silver subfluoride (Ag2F), under uniaxial strain of +2% in the [1-100] direction by PBEsol => density of states within about 0.2 eV of the Fermi level 0.125 states/eV per atom, Drude plasma energy (mean over directions) 4.692 eV, resistivity times mean free path, ρλ (mean over directions) 22.72 10⁻¹⁶ Ω m², energy relative to the unstrained cell 1.244 meV/atom, uniaxial stress, positive in tension 1.362 GPa
ScGaPAs (space group R3m) by PBEsol (remark: doubtful) => static dielectric constant 15.0
WTaSi (space group Ima2) by PBEsol => volume 15.1 Å³ per atom
hexagonal ZnSe by TPSS (remark: doubtful: it includes the strain energy of another functional's geometry) => energy relative to the zinc blende structure 2.43 meV/atom
CaWO4 (space group I4_1/amd) by PBE => computed smallest direct gap 4.359 eV
wurtzite ZnO, +1.5% biaxial strain parallel to (0001) by PBE => volume 12.6 Å³ per atom [experimental value: unstrained ZnO (P63mc): volume = 11.90 Å³/atom (293 K, diffraction)]
TiRhAl2 (space group P4/mmm) by PBEsol => elastic Debye temperature 469.9 K
NaMgAs (space group P4/nmm), +2% biaxial strain in the (001) plane by PBEsol => computed smallest direct gap 0.952 eV
epsilon-TiH2 by r²SCAN => resistivity times mean free path, ρλ (in the basal plane) 16.82 10⁻¹⁶ Ω m², resistivity times mean free path, ρλ (along c) 14.79 10⁻¹⁶ Ω m²
NaLi7Se4 (space group P-43m) by PET-OMAD-S (machine-learned potential) => formation energy -1.21 eV per atom
ZrSiSe (space group P4/nmm) by PET-OMAD-S (machine-learned potential) => formation energy -1.19 eV per atom
MAX-phase Ti2CGe, under uniaxial strain of -1.5% in the [0001] direction by RPBE => density of states within about 0.2 eV of the Fermi level 0.422 states/eV per atom, energy relative to the unstrained cell 2.365 meV/atom, uniaxial stress, positive in tension -3.603 GPa
hexagonal diamond Si (space group P63/mmc), +2% biaxial strain in the (0001) plane by PBEsol => bulk modulus 81 GPa [experimental value: unstrained Si (phase not stated): bulk modulus = 99.2 GPa (single crystal, 77.2 K, from single-crystal elastic constants)]
Cu (space group Fm-3m), -0.8% biaxial strain parallel to (001) by WC => density of states within about 0.2 eV of the Fermi level 0.297 states/eV per atom, mean Fermi velocity 10.90 10⁵ m/s, Drude plasma energy (mean over directions) 9.132 eV, Drude plasma energy (in the basal plane) 9.128 eV, Drude plasma energy (along c) 9.140 eV, resistivity times mean free path, ρλ (mean over directions) 6.479 10⁻¹⁶ Ω m² [experimental value: unstrained Cu (Fm-3m): plasma energy = 8.7 eV (Drude fit with constant interband permittivity), plasma energy = 8.76 eV (Drude fit to optical data), plasma energy = 8.9 eV]
WC-type VN by PBE => bulk modulus 333 GPa [experimental value: VN (Fm-3m): bulk modulus = 268 GPa (single crystal, film, Voigt-Reuss-Hill average of measured single-crystal elastic constants)]
NbAlC2 (space group P3m1) by PBEsol (remark: doubtful: the cell's symmetry or starting geometry may have kept it from a lower structure) => resistivity times mean free path, ρλ (in the basal plane) 21.97 10⁻¹⁶ Ω m², resistivity times mean free path, ρλ (along c) 14.17 10⁻¹⁶ Ω m²
Ni2ZrSi2 (space group I4/mmm) by PBEsol => volume 13.4 Å³ per atom [experimental value: volume = 13.61 Å³/atom (diffraction)]
PdRh3 (space group Pm-3m) by revPBE (remark: doubtful: it includes the strain energy of another functional's geometry) => energy of mixing from Pd and Rh in the Fm-3m structure 93.05 meV/atom
WRe (space group Pm-3m) by PBEsol => volume 15.2 Å³ per atom
Li3Sb (space group Fm-3m), -0.8% uniaxial strain along [110] by PBEsol => bulk modulus 34 GPa
InAlO3 (space group R3m), -2.4% biaxial strain in the (0001) plane by PBEsol => computed smallest direct gap 2.744 eV
rhombohedral Al4C3, under uniaxial strain of +2.4% in the [0001] direction by r²SCAN => volume 11.6 Å³ per atom [experimental value: unstrained Al4C3 (R-3m): volume = 11.42 Å³/atom (diffraction)]
MoP (space group P-6m2) by WC => formation energy -0.75 eV per atom
GaAlAs2 (space group P3m1), under uniaxial strain of +3.6% in the [0001] direction by PET-OMAD-S (machine-learned potential) => mean lattice thermal conductivity at 300 K 27.08 W/(m K), lattice thermal conductivity across the c axis at 300 K 29.29 W/(m K), lattice thermal conductivity along the c axis at 300 K 22.66 W/(m K), mean lattice thermal conductivity at 300 K with a single isotope of each element 27.46 W/(m K) [experimental value: unstrained Al0.5Ga0.5As (alloy, F-43m): thermal conductivity = 11 W/(m K) (alloy)]
Pt2Al3 (space group P-3m1), under uniaxial strain of +1% in the [0001] direction by PBEsol => lattice constant a 4.192 Å, lattice constant c 5.239 Å, density 9.812 g/cm³, mean distance to the nearest neighbour 2.528 Å, shortest distance from Pt to its first shell of neighbours 2.518 Å, longest distance from Pt to its first shell of neighbours 2.979 Å [experimental value: unstrained Pt2Al3 (Ni2Al3 type, P-3m1): a = 4.207, c = 5.173 Å (powder XRD with LaB6 standard); unstrained Pt2Al3 (phase not stated): density = 9.862 g/cm³ (phase stable below 1794 K, X-ray)]
TiMoN2 (space group P-6m2) by r²SCAN => formation energy -1.17 eV per atom
LaZn (space group Pm-3m), under 4 GPa by PBEsol => density of states within about 0.2 eV of the Fermi level 0.949 states/eV per atom, mean Fermi velocity 4.680 10⁵ m/s, shear modulus (Hill average) 28.43 GPa, Young's modulus (Hill average) 74.93 GPa, elastic constant C11 86.40 GPa, elastic constant C12 59.73 GPa
TiSi2C3 (space group P3m1), -0.75% biaxial strain parallel to (0001) by LDA => volume 10.7 Å³ per atom
Li6BiSb (space group P4/mmm), m/n superlattice, m = 1, n = 1 by PBE => hole mass (harmonic mean over directions) 0.242 m_e
Ag2AuGe (space group F-43m) by PBEsol => formation energy 0.03 eV per atom
MgZn3Se4 (space group P-43m) by PBEsol => hole mass (harmonic mean over directions) 0.274 m_e, shear modulus (Hill average) 23.90 GPa, Young's modulus (Hill average) 63.37 GPa, highest zone-centre vibration of the computed cell 298.4 cm⁻¹, energy of mixing from ZnSe and MgSe in the F-43m structure 12.54 meV/atom, Poisson's ratio (Hill average) 0.326
In2PSb (space group R-3m) by PBEsol => lowest optical phonon at the zone centre (negative if imaginary) 78.79 cm⁻¹, resistivity from phonons at 300 K (in the basal plane) 31.72 μΩ cm, resistivity from phonons at 300 K (along c) 34.78 μΩ cm, electron-phonon coupling constant λ 1.317, electrons' mean free path at 300 K 4.072 nm